Compound & Space group & System & Theory & Volume [A^3/atom] & measured \\
\hline
orthorhombic MnCoNi2 & No. 47 & - & PET-OMat-S (machine-learned potential) & 11.4 & - \\
LuYNi4Si4 & C2/m & -1.5% biaxial strain in the (001) plane & DFT-PBE & 14.6 & - \\
VTi2ZrN4 & P2/m & -2% biaxial strain in the (010) plane & DFT-PBEsol & 9.5 & - \\
tetragonal Zn4SeTe3 & No. 121 & - & DFT-PBEsol & 26.4 & - \\
rhombohedral LiNbSe3 & No. 167 & pressure: 2 GPa & DFT (r2SCAN) & 22.0 & - \\
PtCu & P4/mmm & at 9 GPa & DFT-PBE & 13.4 & - \\
Mo4SeS7 & Cm & +2.25% biaxial strain in the (001) plane & PBE+D3(BJ) & 18.2 & - \\
rhombohedral CdHg6Se3Te4 & No. 160 & - & DFT-PBEsol & 32.1 & - \\
trigonal CuGe2ZrO5 & No. 156 & - & rev-vdW-DF2 & 14.9 & - \\
monoclinic Sn2OF2 & No. 12 & uniaxially strained by -1.5% along [001] & rev-vdW-DF2 & 18.6 & unstrained Sn2OF2 (C2/m): volume 18.87 Å³/atom (diffraction) \\
orthorhombic K2TaVO6 & No. 38 & - & MACE-MPA-0 (machine-learned potential) & 12.9 & - \\
cubic cesium lead tribromide & No. 221 & - & PET-MAD-S 1.6 (machine-learned potential) & 41.9 & volume 40.45 Å³/atom (diffraction) \\
In2Ga3AlN6 & P3m1 & -1.6% biaxial strain in the (11-20) plane & GFN1-xTB (tight binding) & 14.0 & - \\
hexagonal InNbC2 & No. 186 & biaxial ε_∥ = +1.2%, (11-20) plane & DFT-PBEsol & 15.4 & - \\
CaF2-type cobalt disilicide & - & uniaxially strained by -3% along [110] & MACE-MPA-0 (machine-learned potential) & 12.8 & unstrained CoSi2 (Fm-3m): volume 12.87 Å³/atom (diffraction) \\
WPtTe4 & P2/m & - & rVV10 & 27.6 & - \\
monoclinic Cd4Sb6ICl & No. 5 & - & DFT-PBE & 34.6 & - \\
trigonal WMoS3Se & No. 156 & - & PET-OMat-S+D3(BJ) (machine-learned potential) & 18.1 & - \\
tetragonal Nd2PdO4 & No. 139 & - & DFT-PBEsol & 13.3 & - \\
trigonal Ge2Ti2Te5 & No. 164 & biaxial ε_∥ = +1.5%, (11-20) plane & rev-vdW-DF2 & 26.5 & - \\
cubic CuZnAs & No. 216 & biaxial ε_∥ = +2%, (001) plane & PET-MAD-S 1.6 (machine-learned potential) & 16.6 & - \\
monoclinic Ta2WC3 & No. 12 & pressure: 15 GPa & PET-MAD-S 1.6 (machine-learned potential) & 10.4 & - \\
trigonal MgZn2O3 & No. 156 & - & PET-MAD-S 1.6 (machine-learned potential) & 11.8 & - \\
HfZr3Se8 & P-43m & at 1 GPa & DFT-PBEsol & 22.9 & - \\
tetragonal Fe5Rh4Cu & No. 83 & - & MACE-MPA-0 (machine-learned potential) & 13.5 & - \\
hexagonal WSeS (tungsten sulfide selenide) & No. 187 & biaxial ε_∥ = -1.2%, (0001) plane & GFN1-xTB (tight binding) & 17.5 & - \\
trigonal Co3Ni4Cu3 & No. 156 & biaxial ε_∥ = +2%, (0001) plane & MACE-MPA-0 (machine-learned potential) & 11.5 & - \\
o-hafnium dioxide & No. 29 & - & MACE-MPA-0 (machine-learned potential) & 11.2 & HfO2 (P21/c): volume 11.53 Å³/atom (diffraction) \\
α-BFO & - & biaxial ε_∥ = +1%, (0001) plane & DFT-PBE & 12.9 & unstrained BiFeO3 (R3c): volume 12.40 Å³/atom (10 K, diffraction) \\
tetragonal Ba2HfZrO6 & No. 123 & - & DFT-PBEsol & 14.4 & - \\
orthorhombic SnHfO4 & No. 65 & - & PET-MAD-S 1.6 (machine-learned potential) & 12.3 & - \\
orthorhombic Ni3Sb & - & - & DFT-PBEsol & 12.4 & volume 13.02 Å³/atom (diffraction) \\